Calculations on Y3In2Al3N8 in Cm with PET-OMAD-S (machine-learned potential) yield a bulk modulus B of 162 GPa.
With CHGNet 0.3.0 (machine-learned potential), we obtain for Na2MnO3 in C2/m (remark: not the ground state) an average volume per atom of 11 A^3/atom.
Calculations on GdScTe2 in R-3m with PET-OMat-S (machine-learned potential) yield an average volume per atom of 28 A^3/atom.
With PET-OMat-S (machine-learned potential), we obtain for TiMoCo4 in F-43m a bulk modulus B of 196 GPa.
Calculations on Ga5P2As2Sb in Cm with PET-OMAD-S+D3(BJ) (machine-learned potential) yield a lowest zone-center optical phonon frequency (negative if imaginary) of 53.63 cm^-1.
With DFT-PBE, we obtain for SnGe5Si2 in R3m a density of states N(E) averaged over approximately EF ± 0.2 eV of 0.052 states/eV per atom.
Calculations on B4N3Sb in Imm2 with DFT (LDA) yield a density of states N(E) averaged over approximately EF ± 0.2 eV of 0.276 states/eV per atom.
With rigid-ion Morse (force field), we obtain for MgZn2O3 in Imm2 (+1.2% uniaxial strain along [001]) a ΔE vs. the undeformed cell of 0.214 meV per atom and a uniaxial stress σ (positive in tension) of 0.511 GPa.
Calculations on AgCl in P6_3mc with DFT-PBEsol yield an average volume per atom of 26 A^3/atom. Experimentally, AgCl (Fm-3m) has a volume of 21.33 Å³/atom (diffraction).
Calculations on Si2GeO6 in C222 (-1% biaxial strain in the (010) plane) with rigid-ion Morse (force field) yield a ΔE vs. the undeformed cell of 1.718 meV per atom and a mean biaxial stress (tension positive) of -1.863 GPa.
Calculations on Bi2Se3 in Pnma with HSE06@PBE yield a computed band-gap energy of 1.4 eV. As measured, Bi2Se3 (tetradymite, R-3m) has a band gap of 0.27 eV (298 K).
With MACE-MPA-0 (machine-learned potential), we obtain for SrHfMn2Ga10 in Pmmm a formation energy from the elements of -0.2 eV/atom.
Calculations on L10 FePt in P4/mmm with DFT-PBE (remark: without LO-TO splitting) yield a highest optical phonon frequency at Γ of 234 cm^-1.
Calculations on an ultrathin sheet of PdTaNbS6 (+2% biaxial strain in its plane) with AM05 yield a density of states N(E) averaged over approximately EF ± 0.2 eV of 0.154 states/eV per atom.
Calculations on CaMgCl4 in P4/mmm with DFT-PBEsol yield a formation energy from the elements of -2.0 eV/atom.
Calculations on an ultrathin sheet of CuF2 (on the lattice of AgF2) with DFT (r2SCAN) yield an E_vac − E_CBM of 6.8 eV.